Simulation summary

According to r2SCAN+U with independent particles and HSE06's gap, KCuMn$_{2}$O$_{6}$ [C2/m, monoclinic] (gap: HSE06, wavelength: 589, thickness: 500) has a high-frequency dielectric constant ε$_{∞}$ in the independent-particle approximation of 4.84. According to r2SCAN+rVV10 with independent particles and HSE06's gap, CsAuSe$_{3}$ [C2/c, monoclinic] (gap: HSE06, wavelength: 589, thickness: 500) has a high-frequency dielectric constant ε$_{∞}$ in the independent-particle approximation of 6.89. According to r2SCAN+rVV10 with independent particles and HSE06's gap, Na2Pd4Pt3S8 [Immm] (gap: HSE06, wavelength: 2000, thickness: 500) has a high-frequency dielectric constant ε$_{∞}$ in the independent-particle approximation of 10.56. At the r2SCAN+D4 with independent particles and HSE06's gap level, TiGeTe$_{2}$Se [Pnma, orthorhombic] (gap: HSE06, wavelength: 589, thickness: 500) shows a high-frequency dielectric constant ε$_{∞}$ in the independent-particle approximation of 19.32. At the r2SCAN+rVV10 with independent particles and HSE06's gap level, cubic TlPaS3 [Pm-3m] (gap: HSE06, wavelength: 589, thickness: 500) shows a high-frequency dielectric constant ε$_{∞}$ in the independent-particle approximation of 7.80. At the r2SCAN with independent particles and HSE06's gap level, K$_{2}$Cr$_{4}$O$_{13}$ [C2, monoclinic] (gap: HSE06, wavelength: 589, thickness: 500) shows a high-frequency dielectric constant ε$_{∞}$ in the independent-particle approximation of 3.64. According to r2SCAN with independent particles and HSE06's gap, LiBaAsP$_{6}$ [P2$_{1}$/m, monoclinic] (gap: HSE06, wavelength: 589, thickness: 500) has a high-frequency dielectric constant ε$_{∞}$ in the independent-particle approximation of 7.62. According to r2SCAN+rVV10 with independent particles and HSE06's gap, BiGaO3 [Cm] (gap: HSE06, wavelength: 589, thickness: 500) has a high-frequency dielectric constant ε$_{∞}$ in the independent-particle approximation of 5.01. At the r2SCAN+rVV10 with independent particles and HSE06's gap level, SrZrSe2S [Pnma] (gap: HSE06, wavelength: 589, thickness: 500) shows a high-frequency dielectric constant ε$_{∞}$ in the independent-particle approximation of 7.77. According to r2SCAN+rVV10 with independent particles and HSE06's gap, CsBi2CuS4 [Cmc21] (gap: HSE06, wavelength: 589, thickness: 500) has a high-frequency dielectric constant ε$_{∞}$ in the independent-particle approximation of 10.15. According to r2SCAN+rVV10 with independent particles and HSE06's gap, KNbSe2 [P63/mmc] (gap: HSE06, wavelength: 589, thickness: 500) has a high-frequency dielectric constant ε$_{∞}$ in the independent-particle approximation of 10.91. At the r2SCAN+U with independent particles and HSE06's gap level, FeVO$_{3}$ [R-3, rhombohedral] (gap: HSE06, wavelength: 589, thickness: 500) shows a high-frequency dielectric constant ε$_{∞}$ in the independent-particle approximation of 6.75. At the r2SCAN with independent particles and HSE06's gap level, Ba$_{2}$IrH$_{5}$ [P4/nmm, tetragonal] (gap: HSE06, wavelength: 589, thickness: 500) shows a high-frequency dielectric constant ε$_{∞}$ in the independent-particle approximation of 7.63. According to r2SCAN with independent particles and HSE06's gap, filled skutterudite ThFe$_{4}$P$_{12}$ (gap: HSE06, wavelength: 589, thickness: 500) has a high-frequency dielectric constant ε$_{∞}$ in the independent-particle approximation of 17.48. At the r2SCAN with independent particles and HSE06's gap level, LiBiF$_{4}$ [I4$_{1}$/a, tetragonal] (gap: HSE06, wavelength: 589, thickness: 500) shows a high-frequency dielectric constant ε$_{∞}$ in the independent-particle approximation of 2.84. According to r2SCAN with independent particles and HSE06's gap, Cs$_{2}$TlScF$_{6}$ [I4/m, tetragonal] (gap: HSE06, wavelength: 589, thickness: 500) has a high-frequency dielectric constant ε$_{∞}$ in the independent-particle approximation of 2.59. According to r2SCAN+rVV10 with independent particles and HSE06's gap, LiH6AsO6 [P3] (gap: HSE06, wavelength: 589, thickness: 500) has a high-frequency dielectric constant ε$_{∞}$ in the independent-particle approximation of 2.74. According to r2SCAN+rVV10 with independent particles and HSE06's gap, pyrargyrite Ag$_{3}$SbS$_{3}$ (gap: HSE06, wavelength: 589, thickness: 500) has a high-frequency dielectric constant ε$_{∞}$ in the independent-particle approximation of 8.21. At the r2SCAN with independent particles and HSE06's gap level, HfTa$_{2}$O$_{6}$F$_{2}$ [Cm, monoclinic] (gap: HSE06, wavelength: 589, thickness: 500) shows a high-frequency dielectric constant ε$_{∞}$ in the independent-particle approximation of 3.92. According to r2SCAN with independent particles and HSE06's gap, LiCaC$_{2}$N [Cm, monoclinic] (gap: HSE06, wavelength: 589, thickness: 500) has a high-frequency dielectric constant ε$_{∞}$ in the independent-particle approximation of 4.61. At the r2SCAN with independent particles and G0W0's gap level, NaRhO$_{2}$ [Fd-3m, cubic] (gap: G0W0, wavelength: 589, thickness: 500) shows a high-frequency dielectric constant ε$_{∞}$ in the independent-particle approximation of 5.48. According to r2SCAN with independent particles and HSE06's gap, SnP$_{2}$Se$_{2}$S$_{4}$ [P1, triclinic] (gap: HSE06, wavelength: 589, thickness: 500) has a high-frequency dielectric constant ε$_{∞}$ in the independent-particle approximation of 7.56. According to r2SCAN+D4 with independent particles and HSE06's gap, As$_{2}$O$_{3}$ [Fdd2, orthorhombic] (gap: HSE06, wavelength: 589, thickness: 500) has a high-frequency dielectric constant ε$_{∞}$ in the independent-particle approximation of 3.30. According to r2SCAN+rVV10 with independent particles and HSE06's gap, RbKO [Pnma, orthorhombic] (gap: HSE06, wavelength: 589, thickness: 500) has a high-frequency dielectric constant ε$_{∞}$ in the independent-particle approximation of 3.14. According to r2SCAN+U with independent particles and HSE06's gap, Li$_{2}$CoSiO$_{4}$ [I-42m, tetragonal] (gap: HSE06, wavelength: 589, thickness: 500) has a high-frequency dielectric constant ε$_{∞}$ in the independent-particle approximation of 2.88. According to PBE with independent particles and HSE06's gap, Ba$_{3}$Tm$_{4}$O$_{9}$ [R3, rhombohedral] (gap: HSE06, wavelength: 589, thickness: 500) has a high-frequency dielectric constant ε$_{∞}$ in the independent-particle approximation of 3.88. At the r2SCAN+U with independent particles and HSE06's gap level, Na3Mn2O5 [P-1] (gap: HSE06, wavelength: 589, thickness: 500) shows a high-frequency dielectric constant ε$_{∞}$ in the independent-particle approximation of 4.63. According to r2SCAN+rVV10 with independent particles and HSE06's gap, KAcSn2O6 [I-42m] (gap: HSE06, wavelength: 589, thickness: 500) has a high-frequency dielectric constant ε$_{∞}$ in the independent-particle approximation of 3.86. According to r2SCAN with independent particles and HSE06's gap, GaPO$_{4}$ [C2, monoclinic] (gap: HSE06, wavelength: 589, thickness: 500) has a high-frequency dielectric constant ε$_{∞}$ in the independent-particle approximation of 2.15. As measured, GaPO4 (P3121) has an electronic permittivity of 2.57 (optical). At the r2SCAN+rVV10 with independent particles and HSE06's gap level, Cs2TiS3 [Cmcm] (gap: HSE06, wavelength: 589, thickness: 500) shows a high-frequency dielectric constant ε$_{∞}$ in the independent-particle approximation of 4.96. At the r2SCAN+rVV10 with independent particles and HSE06's gap level, Eu$_{2}$H$_{3}$S$_{3}$Cl [Pm, monoclinic] (gap: HSE06, wavelength: 589, thickness: 500) shows a high-frequency dielectric constant ε$_{∞}$ in the independent-particle approximation of 3.90. According to r2SCAN+rVV10 with independent particles and HSE06's gap, Hf$_{2}$Br$_{6}$Cl [C2, monoclinic] (gap: HSE06, wavelength: 589, thickness: 500) has a high-frequency dielectric constant ε$_{∞}$ in the independent-particle approximation of 4.96.